{"formula": "hexagonal H₄NF", "xc": "revPBE+D3(BJ)", "remark": "doubtful", "hole conductivity effective mass (directional harmonic mean) [m0]": 6.668}
{"formula": "Cu₂PN₂Br", "sg": "P-6m2, no. 187", "xc": "DFT (LDA)", "density of states N(E) averaged over approximately E_F ± 0.2 eV [states/eV per atom]": 0.261}
{"formula": "NdGa", "sg": "Cmcm", "case": "-1% biaxial strain in the (010) plane", "xc": "DFT-PBE", "net magnetization [μ_B/atom]": 1.86}
{"formula": "iridium nickel germanide IrNiGe", "sg": "Pmn2₁, no. 31", "xc": "optB88-vdW", "density of states N(E) averaged over approximately E_F ± 0.4 eV [states/eV per atom]": 0.613}
{"formula": "GaAlNP", "sg": "P3m1, no. 156", "case": "uniaxial [11-20] strain of -2%", "xc": "DFT-PBE", "remark": "doubtful: the cell isn't fully relaxed", "applied uniaxial stress (σ > 0 for tension) [GPa]": -2.521}
{"formula": "V2SbTe2", "sg": "P63/mmc", "xc": "rev-vdW-DF2", "calculated E_gap [eV]": 0.00}
{"formula": "niobium tungsten selenide NbW₃Se₈", "sg": "Imm2, no. 44", "case": "+2% (010) biaxial strain, out-of-plane dimension fixed", "xc": "PBE+D3(BJ)", "average nearest-neighbor distance ⟨d_NN⟩ [Å]": 2.555, "minimum first-shell distance around Se [Å]": 2.542, "d_max from Se to its first coordination shell [Å]": 2.601}
{"formula": "ZnGeTe₂", "sg": "P4/mmm, no. 123", "xc": "DFT-r2SCAN", "atomic volume [Å³ per atom]": 24.9}
{"formula": "vanadium molybdenum silicide VMo₄Si₁₀", "sg": "I4/mmm, no. 139", "xc": "DFT (LDA)", "density of states N(E) averaged over approximately E_F ± 0.4 eV [states/eV per atom]": 0.208}
{"formula": "Ti", "sg": "P6/mmm", "xc": "MEAM (force field)", "VRH shear modulus G [GPa]": 42.46, "Hill Young's modulus E_H [GPa]": 112.7, "c11 [GPa]": 172.9, "c12 [GPa]": 91.19, "c13 [GPa]": 62.69, "c33 [GPa]": 198.7, "experimental value": "shear modulus 60 GPa (polycrystal, resonant ultrasound), Young's modulus 152 GPa (polycrystal, resonant ultrasound), C11 178.9 GPa (300 K, measured polycrystal stiffness), C12 90.2 GPa (300 K, measured polycrystal stiffness), C13 60.8 GPa (300 K, measured polycrystal stiffness), C33 228.4 GPa (300 K, measured polycrystal stiffness)"}
{"formula": "CsCl-type HfRu", "xc": "DFT-PBEsol", "formation energy from the elements [eV/atom]": -0.77, "experimental value": "formation enthalpy -183.6 kJ/mol (calorimetry)"}
{"formula": "intermetallic Nb₂CrCo₃", "sg": "P6₃/mmc, no. 194", "xc": "rev-vdW-DF2", "calculated E_gap [eV]": 0.00}